Q: What does GGA-PBEsol give for a (110)-oriented ordered Mg$_{0.5}$Cd$_{0.25}$Zn$_{0.25}$O surface [No. 99] (4.4 Å thick film)?
A: The IP is 5.01 eV.

Q: What does GGA-PBEsol give for a (110)-oriented chalcopyrite copper indium selenide surface [No. 122] (6.1 Å thick film)?
A: The IP is 5.16 eV.
When CuInSe2 (I-42d) is measured, the ionisation energy is 5.65 eV (single crystal, (011) face, photoelectron spectroscopy).

Task: estimate the DFT-LDA result for the (010) surface of Zn3SSeTe [Cm] (4.1 Å film).
Answer: IP 5.99 eV

Task: estimate the PBE+D3(BJ) result for a sheet of Sn3S2Se4 [C2/m] (2 layers).
Answer: IP 6.02 eV

Q: What does HSE give for a (010)-oriented Sb$_{2}$SeTe$_{2}$ surface [No. 12] (8.4 Å thick film)?
A: The IP is 4.98 eV.

Task: estimate the PBE+D3(BJ) result for a freestanding sheet of massicot (plumbous oxide) (2L).
Answer: IP 4.70 eV

Q: What does GGA-PBEsol give for a (010)-oriented brannerite-type cadmium metavanadate surface [No. 12] (7.1 Å thick film)?
A: The IP is 7.01 eV.

Q: What does PBE0 give for the (001) surface of rock-salt ScN [Fm-3m] (15.8 Å film)?
A: The IP is 4.47 eV.